DFT results

compound  symmetry  system  experiment  functional  remark  highest zone-center phonon [cm-1]
NaO2Tb  I41/amd, No. 141  +1% (001) biaxial strain, out-of-plane dimension fixed  -  PET-OMat-S (machine-learned potential)  without LO-TO splitting  406
ordered RbCl0.25Br0.75  Pm-3m, No. 221  -2.4% uniaxial strain parallel to [110]  -  DFT (PBEsol)  without LO-TO splitting  100
AlAs4BGaIn  Pm, No. 6  same cell size and shape as InGaBAlP4  -  PET-OMAD-S (machine-learned potential)  without LO-TO splitting  630
AlN  P42/mnm, No. 136  under 12 GPa  AlN (F-43m): highest zone-centre phonon = 646 cm⁻¹ (film, infrared spectroscopic ellipsometry)  DFT (r2SCAN)  without LO-TO splitting  882